At the GGA-PBE level, HfVB2 (P63/mmc) shows a magnetization M of 0.00 μB per atom.

According to r²SCAN, Rb3FeSn2O7 (C2/c) has a magnetization M of 0.39 μB per atom.

At the GGA-PBE level, AgFeMnO4 (Imma, #74) (remark: not the ground state) shows a magnetization M of 1.02 μB per atom.

At the WC level, MnFe2Ni9 (P4/mmm, #123) shows a magnetization M of 1.20 μB per atom.

At the RPBE level, tetrataenite (NiFe) shows a magnetization M of 1.68 μB per atom. Experimentally, NiFe (alloy, Fm-3m) has a saturation moment per atom of 1.64 μB (magnetic induction).

According to GGA-PBE, CaFeSi (P63/mmc, #194) has a magnetization M of 0.38 μB per atom.

At the GGA-PBEsol level, V2O2Te (I41md, #109) (at 5 GPa) shows a magnetization M of 0.12 μB per atom.

According to MS2, Co2ZnSn (P4/mmm, #123) (ferromagnetically ordered) has a magnetization M of 0.33 μB per atom.

According to revTPSS, IrCo3 (P-6m2) has a magnetization M of 1.35 μB per atom.

According to TPSS, PdCoNi2 (P-6m2, #187) has a magnetization M of 0.84 μB per atom.

According to PBE+U, NaMnAlF6 (P321) has a magnetization M of 0.56 μB per atom.

At the r²SCAN level, Ba2TaRuO6 (P4/mmm, #123) (under uniaxial strain of -1% in the [100] direction) shows a magnetization M of 0.11 μB per atom.

At the HSEsol level, Cu2NiTe3 (P-6m2, #187) shows a magnetization M of 0.22 μB per atom.

According to LDA, VSnTe4 (P2/m) (+1.5% shear strain between [100] and [010]) has a magnetization M of 0.00 μB per atom.

At the GGA-PBE level, Y4MnCuTi2O12 (P-1, #2) (biaxial ε_∥ = -1.5%, (001) plane) shows a magnetization M of 0.20 μB per atom.

At the PBE+U level, NaGd4FeO8 (Cmmm) shows a magnetization M of 0.00 μB per atom.

According to r²SCAN, FeIrPt2 (Fm-3m, #225) has a magnetization M of 0.82 μB per atom.

At the LDA level, NiBr2 (P-3m1, #164) shows a magnetization M of 0.67 μB per atom.

At the GGA-PBE level, TaNbCo4 (F-43m, #216) (under uniaxial strain of -1.6% in the [001] direction) shows a magnetization M of 0.16 μB per atom.

According to GGA-PBEsol, face-centered cubic Ni has a magnetization M of 0.59 μB per atom. As measured, it has a saturation moment per atom of 0.6 μB (fcc).

At the GGA-PBE level, Fe2Co4GePb (P4/mmm, #123) shows a magnetization M of 1.20 μB per atom.

According to GGA-PBEsol, Hf2Ru2VN5 (I4/mmm, #139) (remark: doubtful) has a magnetization M of 0.09 μB per atom.

At the GGA-PBE level, MnFePtNi9 (P4mm, #99) (biaxial ε_∥ = -2%, (110) plane) shows a magnetization M of 1.00 μB per atom.

According to r²SCAN, tau-MnAl (constrained to the MnGa lattice) has a magnetization M of 1.35 μB per atom.